GGA-PBEsol gives ordered Hf$_{0.5}$Zr$_{0.5}$Mn$_2$ (F$\bar{4}$3m, No. 216) a lattice parameter a of 6.905 Å, a calculated density of 9.874 g/cm3 and an average nearest-neighbor distance of 2.580 Å.
GGA-PBEsol gives RuPt$_2$ (C2/m, No. 12) a lattice parameter a of 3.852 Å, a lattice parameter b of 3.852 Å, a lattice constant c of 6.150 Å, a calculated density of 18.82 g/cm3, an average nearest-neighbor distance of 2.686 Å and an average nearest-neighbor distance around Ru (CN = 12) of 2.699 Å.
HSE gives MgHfIrIn (F$\bar{4}$3m, No. 216) a lattice parameter a of 4.638 Å, a lattice constant c of 6.558 Å, a calculated density of 12.01 g/cm3, an average nearest-neighbor distance of 2.840 Å and an average nearest-neighbor distance around In (CN = 8) of 2.840 Å.
HSE predicts that Cd$_4$Zn$_2$Se$_2$Te$_3$S (P1, No. 1) has a lattice parameter a of 7.092 Å, a lattice parameter b of 7.527 Å, a lattice constant c of 7.530 Å, a calculated density of 5.472 g/cm3, an average nearest-neighbor distance of 2.542 Å and a shortest Zn nearest-neighbour distance of 2.371 Å.
r²SCAN gives ordered LiMg$_{0.5}$Zn$_{0.5}$H$_3$ (R3, No. 146) a lattice parameter a of 4.850 Å, a lattice constant c of 13.04 Å, a calculated density of 2.056 g/cm3, an average nearest-neighbor distance of 1.853 Å, a shortest Li nearest-neighbour distance of 1.904 Å and a longest Li–X distance (X = first-shell neighbor) of 2.065 Å.
r²SCAN predicts that ordered Cd$_{0.2}$Zn$_{0.8}$S$_{0.8}$Te$_{0.2}$ (R3m, No. 160) has a lattice parameter a of 3.977 Å, a lattice constant c of 49.08 Å, a calculated density of 4.666 g/cm3 and an average nearest-neighbor distance of 2.382 Å.
r²SCAN gives Sr$_3$Ti$_2$ZrO$_9$ (P$\bar{3}$m1, No. 164) a lattice parameter a of 5.631 Å, a lattice constant c of 6.919 Å, a calculated density of 5.191 g/cm3, an average nearest-neighbor distance of 2.123 Å, a shortest Ti nearest-neighbour distance of 1.940 Å and a longest Ti–X distance (X = first-shell neighbor) of 1.973 Å.
GGA-PBEsol gives Li2O (P42/mnm) (+3% biaxial strain in the (001) plane) a lattice parameter a of 4.417 Å, a lattice constant c of 3.031 Å, a calculated density of 1.678 g/cm3, an average nearest-neighbor distance of 1.919 Å, a shortest O nearest-neighbour distance of 1.919 Å and a longest O–X distance (X = first-shell neighbor) of 1.945 Å. In the lab, unstrained Li2O (Fm-3m) shows a density of 2010 kg/m³ (298 K, theoretical density).
HSE gives In3GaP3As (Cm) a lattice parameter a of 13.69 Å, a lattice parameter b of 4.128 Å, a lattice constant c of 7.166 Å, a calculated density of 4.844 g/cm3, an average nearest-neighbor distance of 2.480 Å and an angle between the a and c axes of the conventional cell of 99.90 degrees.
r²SCAN gives YScSe2 (P4/mmm) a lattice parameter a of 3.983 Å, a lattice constant c of 5.631 Å, a calculated density of 5.425 g/cm3 and an average nearest-neighbor distance of 2.815 Å.
r²SCAN predicts that ordered YSc$_{0.5}$In$_{0.5}$N$_2$ (Cmmm, No. 65) (-2% [010] uniaxial strain) has a lattice parameter a of 6.745 Å, a lattice parameter b of 9.339 Å, a lattice constant c of 3.389 Å, a calculated density of 6.124 g/cm3, an average nearest-neighbor distance of 2.318 Å and a shortest In nearest-neighbour distance of 2.405 Å.
r²SCAN predicts that ordered Ta$_{0.5}$Nb$_{0.5}$As$_2$ (Cm, No. 8) has a lattice parameter a of 9.369 Å, a lattice parameter b of 3.418 Å, a lattice constant c of 7.819 Å, a calculated density of 8.753 g/cm3, an average nearest-neighbor distance of 2.605 Å and an angle between the a and c axes of the conventional cell of 119.6 degrees.
r²SCAN gives BaScAgS$_2$Se (Cmcm, No. 63) (at 2 GPa) a lattice parameter a of 4.013 Å, a lattice parameter b of 13.68 Å, a lattice constant c of 10.14 Å, a calculated density of 5.166 g/cm3, an average nearest-neighbor distance of 2.626 Å and a shortest Se nearest-neighbour distance of 2.569 Å.
GGA-PBEsol gives Pb4Cd2SnTe7 (R3m) a lattice parameter a of 4.455 Å, a lattice constant c of 76.06 Å, a calculated density of 7.869 g/cm3 and an average nearest-neighbor distance of 3.115 Å.
r²SCAN gives SrScAgSe$_3$ (Cmcm, No. 63) a lattice parameter a of 4.082 Å, a lattice parameter b of 13.64 Å, a lattice constant c of 10.41 Å, a calculated density of 5.472 g/cm3 and an average nearest-neighbor distance of 2.694 Å.
HSE predicts that CsAuMgTe2 (Cmme) has a lattice parameter a of 6.994 Å, a lattice parameter b of 15.45 Å, a lattice constant c of 6.842 Å, a calculated density of 5.475 g/cm3, an average nearest-neighbor distance of 2.921 Å and a shortest Te nearest-neighbour distance of 2.595 Å.
r²SCAN predicts that ordered Sc$_{0.75}$In$_{0.25}$N (Pmmm, No. 47) (biaxial ε$_∥$ = +2.4%, (010) plane) has a lattice parameter a of 3.302 Å, a lattice parameter b of 4.485 Å, a lattice constant c of 6.571 Å, a calculated density of 5.217 g/cm3, an average nearest-neighbor distance of 2.243 Å and a shortest Sc nearest-neighbour distance of 2.243 Å.
r²SCAN predicts that Tl2CdZnF6 (P4/mmm) (at 2 GPa) has a lattice parameter a of 4.264 Å, a lattice constant c of 8.385 Å, a calculated density of 7.631 g/cm3, an average nearest-neighbor distance of 2.229 Å, a shortest F nearest-neighbour distance of 1.933 Å and a longest F–X distance (X = first-shell neighbor) of 2.132 Å.
GGA-PBEsol predicts that ordered Ga$_{0.5}$Al$_{0.5}$P (R3m, No. 160) has a lattice parameter a of 3.838 Å, a lattice constant c of 19.32 Å, a calculated density of 3.206 g/cm3 and an average nearest-neighbor distance of 2.295 Å.
HSE predicts that lithium peroxide (P4$_2$/mnm, No. 136) (biaxial ε$_∥$ = -2%, (001) plane) has a lattice parameter a of 4.676 Å, a lattice constant c of 3.463 Å, a calculated density of 2.012 g/cm3, an average nearest-neighbor distance of 1.699 Å, a shortest O nearest-neighbour distance of 1.490 Å and a longest O–X distance (X = first-shell neighbor) of 1.490 Å. Experiment gives unstrained LiO (P63/mmc) a density of 2.3 g/cm³.
r²SCAN gives LiLuC$_2$O$_6$ (R$\bar{3}$, No. 148) a lattice parameter a of 4.798 Å, a lattice constant c of 15.62 Å, a calculated density of 4.831 g/cm3, an average nearest-neighbor distance of 1.469 Å, a shortest Li nearest-neighbour distance of 2.176 Å and a longest Li–X distance (X = first-shell neighbor) of 2.176 Å.
r²SCAN gives Ti$_3$Cu$_2$ (I4/mmm, No. 139) (at 4 GPa) a lattice parameter a of 3.052 Å, a lattice constant c of 15.38 Å, a calculated density of 6.278 g/cm3 and an average nearest-neighbor distance of 2.598 Å.
r²SCAN gives MgZn$_2$O$_3$ (P6$_3$mc, No. 186) a lattice parameter a of 3.251 Å, a lattice constant c of 15.48 Å, a calculated density of 4.758 g/cm3 and an average nearest-neighbor distance of 1.971 Å.
r²SCAN gives Ti$_4$MoPt (P4/mmm, No. 123) a lattice parameter a of 3.184 Å, a lattice constant c of 9.469 Å, a calculated density of 8.347 g/cm3, an average nearest-neighbor distance of 2.712 Å and an average nearest-neighbor distance around Pt (CN = 8) of 2.726 Å.
r²SCAN predicts that NiPt$_5$Fe$_2$ (I4/mmm, No. 139) (biaxial ε$_∥$ = -2.4%, (001) plane) has a lattice parameter a of 5.348 Å, a lattice constant c of 7.767 Å, a calculated density of 17.13 g/cm3, an average nearest-neighbor distance of 2.674 Å, a shortest Ni nearest-neighbour distance of 2.674 Å and a longest Ni–X distance (X = first-shell neighbor) of 2.710 Å.
r²SCAN gives Cu$_2$CdTiS$_4$ (I$\bar{4}$2m, No. 121) a lattice parameter a of 5.504 Å, a lattice constant c of 10.60 Å, a calculated density of 4.297 g/cm3, an average nearest-neighbor distance of 2.325 Å, a shortest Ti nearest-neighbour distance of 2.291 Å and a longest Ti–X distance (X = first-shell neighbor) of 2.291 Å.
HSE06+D3 gives LuSbI$_6$ (C2, No. 5) a lattice parameter a of 7.522 Å, a lattice parameter b of 13.03 Å, a lattice constant c of 7.581 Å, a calculated density of 5.000 g/cm3, an average nearest-neighbor distance of 2.987 Å and an angle between the a and c axes of the conventional cell of 108.9 degrees.
r2SCAN+D3(BJ) predicts that Pt$_3$SSe$_2$Te$_3$ (P3m1, No. 156) (+3% [1$\bar{1}$00] uniaxial strain) has a lattice parameter a of 3.951 Å, a lattice constant c of 15.18 Å, a calculated density of 9.557 g/cm3, an average nearest-neighbor distance of 2.580 Å, a shortest Te nearest-neighbour distance of 2.624 Å and a longest Te–X distance (X = first-shell neighbor) of 2.662 Å.
HSE predicts that Hg2Zn3S5 (R3m) (+1% uniaxial strain along [11-20]) has a lattice parameter a of 3.958 Å, a lattice constant c of 49.02 Å, a calculated density of 5.633 g/cm3, an average nearest-neighbor distance of 2.389 Å, a shortest S nearest-neighbour distance of 2.336 Å and a longest S–X distance (X = first-shell neighbor) of 2.528 Å.
r²SCAN gives copper(I) tetracyanoborate (P$\bar{4}$3m, No. 215) (biaxial ε$_∥$ = +1.2%, (111) plane) a lattice parameter a of 5.397 Å, a calculated density of 1.886 g/cm3, an average nearest-neighbor distance of 1.274 Å, a shortest B nearest-neighbour distance of 1.585 Å, a longest B–X distance (X = first-shell neighbor) of 1.587 Å and a relative change in the (111) interplanar spacing of -1.779 %. As measured, unstrained CuBC4N4 (P-43m) has a density of 1.94 g/cm³ (experimental density, not X-ray). As measured, unstrained CuBC4N4 (P-43m) has a = 5.431 Å (X-ray diffraction).
r²SCAN predicts that Ba$_2$AuO$_2$I (R$\bar{3}$m, No. 166) has a lattice parameter a of 4.379 Å, a lattice constant c of 31.24 Å, a calculated density of 6.054 g/cm3 and an average nearest-neighbor distance of 2.475 Å.
r²SCAN gives AlB2N3 (Cmc21) (at 4 GPa) a lattice parameter a of 2.711 Å, a lattice parameter b of 14.57 Å, a lattice constant c of 4.337 Å, a calculated density of 3.515 g/cm3, an average nearest-neighbor distance of 1.604 Å and a shortest B nearest-neighbour distance of 1.554 Å.